Computed values

[DFT-PBE] ilmenite-type lithium tantalate (R-3): computed electronic band gap = 4.45 eV [measured: LiTaO3 (R3c): band gap 4.53 eV (powder, diffuse reflectance)]
[PET-MAD-S 1.6 (machine-learned potential)] C3 Ge5 (Pm) (remark: without LO-TO splitting): top zone-centre optical mode = 685 cm-1
[DFT-PBEsol] germanium selenide (GeSe), nanosheet, strained +1.5% along both in-plane axes: total energy per atom referenced to zero strain = 3.237 meV/atom, mean in-plane 2D stress (positive = tensile) = 0.960 N/m
[DFT-r2SCAN] rutile (titanium dioxide), under biaxial strain of +3% in the (100) plane, other dimensions fixed: total energy per atom referenced to zero strain = 31.50 meV/atom, average in-plane stress (tensile positive) = 15.21 GPa
[DFT-PBE] ordered Ta0.5Nb0.5C (Cm), uniaxial [100] strain of -4.5%: density of states within about 0.4 eV of the Fermi energy = 0.332 states/eV per atom, total energy per atom referenced to zero strain = 33.94 meV/atom, tension-positive uniaxial stress = -21.27 GPa
[DFT-PBEsol] NaAlS2 (I41/amd): directionally averaged hole effective mass (harmonic mean) = 0.453 m_e
[LAK] NdNi2Ge2 (I4/mmm): net magnetic moment μ = 0.86 Bohr magnetons per atom
[DFT-PBEsol] ZnB2CSi (Pmn21), -1.2% uniaxial strain along [100]: lattice parameter a = 2.845 Å, cell parameter along the b axis = 10.93 Å, c-axis length = 3.958 Å, density = 3.429 g cm⁻³, average nearest-neighbour interatomic distance = 1.841 Å, min. Si–1NN distance = 2.065 Å